Computed values

With PBE+D3(BJ), we obtain for titanium disulfide (TiS2) (#164) (biaxially strained by +3% in the (0001) plane) an average volume per atom of 18.8 Å3/atom. Measurements on unstrained TiS2 (P-3m1) find a volume of 19.14 Å³/atom (diffraction).